First-principles data

GGA-PBE gives IrCo2Al6 (P4/mmm) (at 4 GPa) a lattice constant a of 4.131 Å, a lattice constant c of 8.066 Å, a density of 5.694 g/cm³, a mean distance to the nearest neighbour of 2.451 Å and a mean distance from the Ir site to its 10 nearest neighbours of 2.554 Å.
GGA-PBEsol gives CuNiSeTe (R3m) (at 12 GPa) a lattice constant a of 3.555 Å, a lattice constant c of 17.07 Å, a density of 8.768 g/cm³ and a mean distance to the nearest neighbour of 2.441 Å.
r²SCAN gives Sr2HfRuO6 (C2/m) (+1.5% biaxial strain in the (001) plane) a lattice constant a of 9.944 Å, a lattice constant b of 5.738 Å, a lattice constant c of 5.667 Å, a density of 7.008 g/cm³, a mean distance to the nearest neighbour of 2.118 Å and a shortest distance from Sr to its first shell of neighbours of 2.577 Å.
r²SCAN predicts that Pd7Ga3 (C2/m) (-1% biaxial strain in the (001) plane) has a lattice constant a of 13.49 Å, a lattice constant b of 4.027 Å, a lattice constant c of 5.533 Å, a density of 10.90 g/cm³, a mean distance to the nearest neighbour of 2.525 Å and a shortest distance from Ga to its first shell of neighbours of 2.504 Å. As measured, Pd7Ga3 (C2/m) has a = 13.595, b = 4.055, c = 5.443 Å (powder XRD, on the paper's own axes).
GGA-PBE gives Cs2BrI (P4/mmm) a lattice constant a of 4.523 Å, a lattice constant c of 9.065 Å, a density of 4.232 g/cm³, a mean distance to the nearest neighbour of 3.889 Å, a shortest distance from Br to its first shell of neighbours of 3.857 Å and a longest distance from Br to its first shell of neighbours of 3.857 Å.
r²SCAN gives Cs2O (Pnnm) (remark: doubtful) a lattice constant a of 6.406 Å and a lattice constant c of 4.284 Å.
GGA-PBE gives Sn2GeSi (P3m1) a lattice constant a of 4.327 Å, a lattice constant c of 7.124 Å, a density of 4.860 g/cm³, a mean distance to the nearest neighbour of 2.648 Å, a shortest distance from Sn to its first shell of neighbours of 2.641 Å and a longest distance from Sn to its first shell of neighbours of 2.692 Å.
GGA-PBE gives ScAlN2 (P3m1) a lattice constant a of 3.341 Å, a lattice constant c of 5.198 Å, a density of 3.304 g/cm³, a mean distance to the nearest neighbour of 1.953 Å, a shortest distance from Al to its first shell of neighbours of 1.894 Å and a longest distance from Al to its first shell of neighbours of 1.993 Å.
r²SCAN gives ZrMoN2 (P-6m2) a lattice constant a of 3.641 Å, a lattice constant c of 4.473 Å, a density of 6.956 g/cm³ and a mean distance to the nearest neighbour of 2.102 Å.
r²SCAN+rVV10 predicts that gamma-GeTe (Pnma) (+2% biaxial strain in the (001) plane) has a lattice constant a of 12.25 Å, a lattice constant b of 4.268 Å, a lattice constant c of 4.252 Å, a density of 5.981 g/cm³, a mean distance to the nearest neighbour of 2.814 Å and a shortest distance from Te to its first shell of neighbours of 2.814 Å. In experiments on unstrained GeTe (R3m), the density is 6.14 g/cm³.
GGA-PBE predicts that Ga4PAs2Sb (Pm) (-1.2% (001) biaxial strain) has a lattice constant a of 5.729 Å, a lattice constant b of 4.052 Å, a lattice constant c of 8.270 Å, a density of 5.029 g/cm³, a mean distance to the nearest neighbour of 2.456 Å and a shortest distance from As to its first shell of neighbours of 2.459 Å.
r²SCAN gives Ag4Cu3Al (Pmm2) a lattice constant a of 2.849 Å, a lattice constant b of 8.850 Å, a lattice constant c of 4.722 Å, a density of 9.053 g/cm³, a mean distance to the nearest neighbour of 2.640 Å and a shortest distance from Ag to its first shell of neighbours of 2.651 Å.
GGA-PBEsol predicts that Mg5ZnO6 (Cmmm) (at 2.5 GPa) has a lattice constant a of 4.201 Å, a lattice constant b of 12.60 Å, a lattice constant c of 4.200 Å, a density of 4.225 g/cm³, a mean distance to the nearest neighbour of 2.091 Å and a shortest distance from Zn to its first shell of neighbours of 2.100 Å.
GGA-PBEsol predicts that Hg5S3SeTe (R3m) (-3% (0001) biaxial strain) has a lattice constant a of 4.153 Å, a lattice constant c of 54.23 Å, a density of 8.029 g/cm³, a mean distance to the nearest neighbour of 2.565 Å, a shortest distance from Hg to its first shell of neighbours of 2.506 Å and a longest distance from Hg to its first shell of neighbours of 2.799 Å.
GGA-PBE gives HgTiNSb (P3m1) (at 2 GPa) a lattice constant a of 4.166 Å, a lattice constant c of 6.117 Å, a density of 6.939 g/cm³, a mean distance to the nearest neighbour of 2.167 Å, a shortest distance from Sb to its first shell of neighbours of 2.715 Å and a longest distance from Sb to its first shell of neighbours of 3.303 Å.
GGA-PBE predicts that Ru2CTe (Pmn21) (+1.6% biaxial strain in the (001) plane) has a lattice constant a of 3.093 Å, a lattice constant b of 7.595 Å, a lattice constant c of 5.379 Å, a density of 8.983 g/cm³, a mean distance to the nearest neighbour of 2.159 Å and a shortest distance from Te to its first shell of neighbours of 2.660 Å.
r²SCAN gives SnSiGe2O8 (P-1) (-0.5% (001) biaxial strain) a lattice constant a of 4.439 Å, a lattice constant b of 5.267 Å, a lattice constant c of 5.305 Å, a density of 6.101 g/cm³, a mean distance to the nearest neighbour of 1.837 Å and a shortest distance from Si to its first shell of neighbours of 1.779 Å.
PBE+D3(BJ) gives W3MoS6Se2 (Imm2) (-1% (010) biaxial strain) a lattice constant a of 3.152 Å, a lattice constant b of 24.75 Å, a lattice constant c of 5.453 Å, a density of 7.788 g/cm³, a mean distance to the nearest neighbour of 2.420 Å and a shortest distance from S to its first shell of neighbours of 2.394 Å.
r²SCAN gives RuNi (R-3m) (+3% (0001) biaxial strain) a lattice constant a of 2.679 Å, a lattice constant c of 12.27 Å, a density of 10.43 g/cm³, a mean distance to the nearest neighbour of 2.564 Å, a shortest distance from Ru to its first shell of neighbours of 2.564 Å and a longest distance from Ru to its first shell of neighbours of 2.679 Å.
GGA-PBE gives ZrMn6GaSn5 (P-6m2) a lattice constant a of 5.343 Å and a lattice constant c of 8.880 Å.
GGA-PBEsol gives LaLi2In (Fm-3m) (at 2 GPa) a lattice constant a of 6.929 Å, a density of 5.343 g/cm³, a mean distance to the nearest neighbour of 3.000 Å, a shortest distance from In to its first shell of neighbours of 3.000 Å, a longest distance from In to its first shell of neighbours of 3.000 Å and a change in volume of -4.202 %.
r²SCAN gives Pt (Fm-3m) (at 6 GPa) a lattice constant a of 3.916 Å, a density of 21.57 g/cm³, a mean distance to the nearest neighbour of 2.769 Å, a shortest distance from Pt to its first shell of neighbours of 2.769 Å, a longest distance from Pt to its first shell of neighbours of 2.769 Å and a change in volume of -2.050 %. When Pt (fcc, Fm-3m) at ambient pressure is measured, a = 3.92 Å and the density is 21.4 g/cm³ (293 K).
r²SCAN predicts that orthorhombic PVO4 (Cmcm) (-2.25% (001) biaxial strain) has a lattice constant a of 5.107 Å, a lattice constant b of 7.615 Å, a lattice constant c of 6.470 Å, a density of 3.852 g/cm³, a mean distance to the nearest neighbour of 1.594 Å and a shortest distance from O to its first shell of neighbours of 1.514 Å. Measurements on PVO4 (Cmcm) find a = 5.232, b = 7.774, c = 6.285 Å (diffraction, on the paper's own axes).
PBE+D3(BJ) gives Ca4BiI5 (I4/mmm) a lattice constant a of 6.261 Å, a lattice constant c of 20.83 Å, a density of 4.083 g/cm³ and a mean distance to the nearest neighbour of 3.108 Å.
GGA-PBEsol predicts that RuCoNi2Si8 (P4mm) has a lattice constant a of 3.799 Å, a lattice constant c of 11.03 Å, a density of 5.240 g/cm³ and a mean distance to the nearest neighbour of 2.318 Å.
GGA-PBE predicts that rutile CrO2 (P42/mnm) has a lattice constant a of 4.448 Å, a lattice constant c of 2.925 Å, a density of 4.822 g/cm³ and a mean distance to the nearest neighbour of 1.909 Å. Experimentally, CrO2 (P42/mnm) has a = 4.41 Å and a density of 4.89 g/cm³ (rutile, X-ray density).
r²SCAN predicts that GeSi5N8 (Pm) (-2% (010) biaxial strain) has a lattice constant a of 7.509 Å, a lattice constant b of 2.960 Å, a lattice constant c of 7.529 Å, a density of 3.718 g/cm³, a mean distance to the nearest neighbour of 1.715 Å and a shortest distance from Si to its first shell of neighbours of 1.692 Å.
PBE+U predicts that VBi2FeO6 (C2/c) has a lattice constant a of 9.619 Å, a lattice constant b of 5.721 Å, a lattice constant c of 9.995 Å and a β of the conventional cell of 108.7 °.
GGA-PBE predicts that Ba3Zn2As4 (C2/m) has a lattice constant a of 17.07 Å, a lattice constant b of 4.521 Å, a lattice constant c of 7.322 Å, a density of 5.381 g/cm³, a mean distance to the nearest neighbour of 2.827 Å and a β of the conventional cell of 113.1 °. Measurements on Ba3Zn2As4 (C2/m) find a = 16.916, b = 4.497, c = 7.225 Å (single crystal, single-crystal X-ray diffraction, on the paper's own axes).
GGA-PBE gives Ni7Au6Ge2 (Fd-3m) a lattice constant a of 12.06 Å.
GGA-PBEsol predicts that Na2MgPb (P6_3/mmc) has a lattice constant a of 5.091 Å, a lattice constant c of 10.09 Å, a density of 4.070 g/cm³ and a mean distance to the nearest neighbour of 3.132 Å. Measurements on it find a = 5.11, c = 10.171 Å (293 K, diffraction).
GGA-PBE predicts that In4As3Sb (Amm2) has a lattice constant a of 4.443 Å, a lattice constant b of 8.894 Å, a lattice constant c of 12.57 Å, a density of 5.388 g/cm³ and a mean distance to the nearest neighbour of 2.695 Å.